Computed values

monoclinic NiPtPd8Bi2 in C2/m, at 4.5 gigapascals; r2SCAN; unit cell dimension a 9.264 Å; lattice parameter b 8.472 Å; c-axis length 4.871 Å; crystal density 13.46 g/cc; mean nearest-neighbor separation 2.762 Å; d_min(Ni–first shell) 2.756 Å
monoclinic La2CoRh2Ni in C2/m; r2SCAN; unit cell dimension a 8.910 Å; lattice parameter b 5.501 Å; c-axis length 5.138 Å; crystal density 9.623 g/cc; mean nearest-neighbor separation 2.722 Å; ∠(a, c) of the conventional cell 124.5 deg
KGaSnS4 in I-4, +1.5% biaxial strain in the (001) plane; r2SCAN; unit cell dimension a 6.876 Å; c-axis length 8.541 Å; crystal density 2.926 g/cc; mean nearest-neighbor separation 2.436 Å; d_min(K–first shell) 3.149 Å; maximum first-shell K–neighbour separation r_max 3.149 Å [experiment: unstrained KGaSnS4 (cubic, Pa-3): density = 3.19 g/cm³ (X-ray density)]
hexagonal HfSe in P6_3/mmc; r2SCAN; unit cell dimension a 3.450 Å; c-axis length 7.452 Å; crystal density 11.13 g/cc; mean nearest-neighbor separation 2.727 Å; average distance from Se to its 6 nearest neighbors 2.727 Å
monoclinic La3Y3Bi3Te2Se in Cm, at 4 gigapascals; r2SCAN; unit cell dimension a 7.654 Å; lattice parameter b 13.20 Å; c-axis length 7.598 Å; crystal density 7.549 g/cc; mean nearest-neighbor separation 3.025 Å; d_min(Te–first shell) 3.067 Å
CrB-type YSi, under uniaxial strain of -1.5% in the [010] direction; r2SCAN; unit cell dimension a 4.301 Å; lattice parameter b 10.41 Å; c-axis length 3.841 Å; crystal density 4.520 g/cc; mean nearest-neighbor separation 2.720 Å; d_min(Y–first shell) 2.952 Å [experiment: YSi (orthorhombic Cmcm): a = 4.26, b = 10.53, c = 3.83 Å (300 K, powder XRD, on the paper's own axes); unstrained YSi (Cmcm): density = 4.53 g/cm³ (X-ray)]
monoclinic InSbS3 in C2/m, -0.5% biaxial strain parallel to (100); r2SCAN+D3(BJ); unit cell dimension a 19.00 Å; lattice parameter b 3.964 Å; c-axis length 6.431 Å; crystal density 4.570 g/cc; mean nearest-neighbor separation 2.527 Å; d_min(In–first shell) 2.534 Å
CaCoS2O8 in C2/m; HSE06; unit cell dimension a 8.106 Å; lattice parameter b 5.239 Å; c-axis length 7.126 Å; crystal density 3.198 g/cc; mean nearest-neighbor separation 1.588 Å; ∠(a, c) of the conventional cell 92.40 deg
Ta2Nb2AsP3 in Pmm2; r2SCAN; unit cell dimension a 3.351 Å; lattice parameter b 3.368 Å; c-axis length 11.51 Å; crystal density 9.144 g/cc; mean nearest-neighbor separation 2.543 Å
tetragonal B2NP in I-42d; r2SCAN; unit cell dimension a 4.115 Å; c-axis length 8.123 Å; crystal density 3.216 g/cc; mean nearest-neighbor separation 1.715 Å; d_min(B–first shell) 1.644 Å; maximum first-shell B–neighbour separation r_max 1.644 Å
trigonal GaAl2P3 in P3m1, -2.4% biaxial strain parallel to (0001); r2SCAN; unit cell dimension a 3.772 Å; c-axis length 9.579 Å; crystal density 3.047 g/cc; mean nearest-neighbor separation 2.331 Å; d_min(Al–first shell) 2.330 Å; maximum first-shell Al–neighbour separation r_max 2.366 Å
rhombohedral RbRhSe2 in R-3m; r2SCAN; unit cell dimension a 3.880 Å; c-axis length 22.19 Å; crystal density 5.963 g/cc; mean nearest-neighbor separation 2.745 Å
cubic HfFe5 in F-43m; r2SCAN; unit cell dimension a 6.838 Å; crystal density 9.508 g/cc; mean nearest-neighbor separation 2.551 Å; d_min(Fe–first shell) 2.409 Å; maximum first-shell Fe–neighbour separation r_max 2.961 Å
monoclinic BiSb3Te6 in Pm; rVV10; unit cell dimension a 7.653 Å; lattice parameter b 4.414 Å; c-axis length 10.59 Å; crystal density 6.410 g/cc; mean nearest-neighbor separation 3.082 Å; ∠(a, c) of the conventional cell 103.9 deg
hexagonal VIr3 in P6_3/mmc; r2SCAN; unit cell dimension a 5.425 Å; c-axis length 4.324 Å; crystal density 18.91 g/cc; mean nearest-neighbor separation 2.665 Å; min. NN distance for Ir 2.665 Å
rhombohedral AlB6N4P3 in R3m, -1.5% biaxial strain parallel to (0001); r2SCAN; unit cell dimension a 2.902 Å; c-axis length 51.03 Å; crystal density 3.222 g/cc; mean nearest-neighbor separation 1.668 Å; d_min(B–first shell) 1.535 Å; maximum first-shell B–neighbour separation r_max 1.959 Å
tetragonal HfNb2N in P4/nmm, +2% biaxial strain parallel to (001); r2SCAN; unit cell dimension a 3.342 Å; c-axis length 11.03 Å; crystal density 10.20 g/cc; mean nearest-neighbor separation 2.311 Å; d_min(N–first shell) 2.141 Å; maximum first-shell N–neighbour separation r_max 2.365 Å
B2 FeSi; r2SCAN; unit cell dimension a 2.728 Å; crystal density 6.865 g/cc; mean nearest-neighbor separation 2.362 Å; min. NN distance for Fe 2.362 Å [experiment: FeSi (P213): density = 6.1 g/cm³; FeSi (Pm-3m): a = 2.77 Å (film, X-ray diffraction)]
Al3As2Sb in Imm2, +4.5% biaxial strain in the (010) plane; r2SCAN; unit cell dimension a 4.319 Å; lattice parameter b 12.14 Å; c-axis length 6.102 Å; crystal density 3.660 g/cc; mean nearest-neighbor separation 2.527 Å; d_min(Sb–first shell) 2.691 Å
tetragonal Co2Pt3Cu in P4/mmm; r2SCAN; unit cell dimension a 2.704 Å; c-axis length 10.98 Å; crystal density 15.86 g/cc; mean nearest-neighbor separation 2.632 Å; average distance from Pt to its 12 nearest neighbors 2.666 Å
tetragonal PtSO4 in I-4; r2SCAN; unit cell dimension a 6.001 Å; c-axis length 4.067 Å; crystal density 6.600 g/cc; mean nearest-neighbor separation 1.573 Å
orthorhombic NbVN2 in Imm2, under uniaxial strain of -1.2% in the [001] direction; PBEsol; unit cell dimension a 2.858 Å; lattice parameter b 5.497 Å; c-axis length 4.845 Å; crystal density 7.499 g/cc; mean nearest-neighbor separation 2.113 Å; d_min(Nb–first shell) 2.112 Å
rhombohedral Ge2MnSe4 in R-3m, at 2 gigapascals; r2SCAN+rVV10; unit cell dimension a 3.677 Å; c-axis length 37.64 Å; crystal density 5.834 g/cc; mean nearest-neighbor separation 2.543 Å; d_min(Ge–first shell) 2.533 Å; maximum first-shell Ge–neighbour separation r_max 2.533 Å
rhombohedral Nb3Mo3SnGe in R3; r2SCAN; unit cell dimension a 7.228 Å; c-axis length 8.871 Å; crystal density 9.407 g/cc; mean nearest-neighbor separation 2.598 Å
orthorhombic W2Mo in Cmcm; r2SCAN; unit cell dimension a 3.162 Å; lattice parameter b 13.41 Å; c-axis length 4.473 Å; crystal density 16.23 g/cc; mean nearest-neighbor separation 2.737 Å
CaC2-type BaO2, under uniaxial strain of +1.5% in the [001] direction; r2SCAN; unit cell dimension a 3.801 Å; crystal density 5.592 g/cc; mean nearest-neighbor separation 1.902 Å; maximum first-shell Ba–neighbour separation r_max 2.788 Å; average lateral strain -0.251 % [experiment: unstrained BaO2 (C11, tetragonal, I4/mmm): a = 3.816, c = 6.851 Å; unstrained BaO2 (tetragonal, I4/mmm): density = 5.43 g/cm³]
orthorhombic Ru in Cmcm; r2SCAN; unit cell dimension a 2.704 Å; lattice parameter b 4.681 Å; c-axis length 4.263 Å; crystal density 12.44 g/cc; mean nearest-neighbor separation 2.640 Å; average distance from Ru to its 12 nearest neighbors 2.673 Å [experiment: Ru (close-packed hexagonal, P63/mmc): density = 12.37 g/cm³ (298 K)]
orthorhombic Sr2AgMg in Amm2; PBEsol; unit cell dimension a 4.669 Å; lattice parameter b 4.711 Å; c-axis length 12.30 Å; crystal density 3.773 g/cc; mean nearest-neighbor separation 3.130 Å
trigonal YScCu2Ga2 in P-3m1, at 3 gigapascals; r2SCAN; unit cell dimension a 4.225 Å; c-axis length 6.695 Å; crystal density 6.425 g/cc; mean nearest-neighbor separation 2.610 Å
orthorhombic LuCo2Ge2 in Fmmm; r2SCAN; unit cell dimension a 5.484 Å; lattice parameter b 5.485 Å; c-axis length 9.985 Å; crystal density 9.687 g/cc; mean nearest-neighbor separation 2.444 Å; average distance from Lu to its 16 nearest neighbors 3.089 Å
monoclinic SrBiBS4 in C2/m; r2SCAN; unit cell dimension a 14.46 Å; lattice parameter b 6.200 Å; c-axis length 7.598 Å; crystal density 4.345 g/cc; mean nearest-neighbor separation 2.190 Å; ∠(a, c) of the conventional cell 102.2 deg
tetragonal MgPdAu6 in I4/mmm; r2SCAN; unit cell dimension a 4.018 Å; c-axis length 16.90 Å; crystal density 15.97 g/cc; mean nearest-neighbor separation 2.843 Å